Sn2SSe in Pmn21 by r2SCAN+rVV10 → volume per atom 26.0 Å³ per atom
rock-salt CsBr in Fm-3m by MACE-MPA-0+D3(BJ) (machine-learned potential) → volume per atom 47.0 Å³ per atom
IGZO in #160, -2.4% uniaxial strain along [0001] by GGA-PBEsol → volume per atom 11.6 Å³ per atom
ReNbSe3Te in #156 by rVV10 → volume per atom 23.5 Å³ per atom
TaNbO5 in Pmc21, +0.75% uniaxial strain along [010] by GGA-PBE → volume per atom 17.9 Å³ per atom
Re2S3Te in P3m1 by PBE+D3(BJ) → volume per atom 18.6 Å³ per atom
Sn5Si6 in #15, at 6 GPa by GGA-PBE → volume per atom 20.7 Å³ per atom
β-Ag2Te in P21/c, -0.75% biaxial strain in the (001) plane by r²SCAN → volume per atom 22.9 Å³ per atom [experimental value: unstrained Ag2Te (P21/c): volume 22.58 Å³/atom (295 K, diffraction)]
Ba2ZrTiO6 in Fm-3m, -2% biaxial strain in the (001) plane by GGA-PBEsol → volume per atom 13.1 Å³ per atom
ZrHfSi2O8 in #8 by SevenNet-l3i5 (machine-learned potential) → volume per atom 12.0 Å³ per atom
Ga4C in #221 by GGA-PBE → volume per atom 16.9 Å³ per atom
SnAl2SrO6 in #155 by SevenNet-l3i5 (machine-learned potential) → volume per atom 10.7 Å³ per atom